Calculated properties

Within HSE, MnAl2 in P4/mmm (moments aligned in the same direction) is found to have a calculated band gap of 0.00 eV.
Within r²SCAN, ZrRh4Au4 in I4/mmm is found to have a density of states within about 0.2 eV of the Fermi level of 0.913 states/eV per atom.
W2Cu5Pt7Au2 in I-42m was studied in PET-OMat-S (machine-learned potential), where its formation energy equals -0.07 eV/atom.
Within LDA, TiNb3Ga4 in Pmm2 (remark: doubtful: it includes the strain energy of another functional's geometry) is found to have a formation energy of -0.41 eV/atom.
V3S in I-42m was studied in GGA-PBEsol, where its formation energy equals -0.67 eV/atom.
Within GGA-PBEsol, TlBi2 in P6/mmm is found to have a bulk modulus of 48 GPa.
Na5CuAs2 in R-3m was studied in GAM, where its volume equals 24.7 Å³/atom.
C10H6O6 in C2/c (at 3 GPa) was studied in BEEF-vdW, where its volume equals 9.4 Å³/atom. In experiments on C10H6O6 (C2/c) at ambient pressure, the volume is 10.47 Å³/atom (296 K, diffraction).
Zr5Al2Ge3 in R-3m was studied in HSEsol, where its volume equals 20.7 Å³/atom.
Within r²SCAN, Cr5Ir in P4/mmm (under biaxial strain of -3% in the (100) plane) (remark: doubtful) is found to have a volume of 12.9 Å³/atom.
Within GGA-PBEsol, MnFeCo2Ni4 in Pmm2 (under biaxial strain of -1.5% in the (001) plane) is found to have a calculated band gap of 0.00 eV.
Within TM, SnSTe in F-43m is found to have a density of states within about 0.4 eV of the Fermi level of 0.303 states/eV per atom.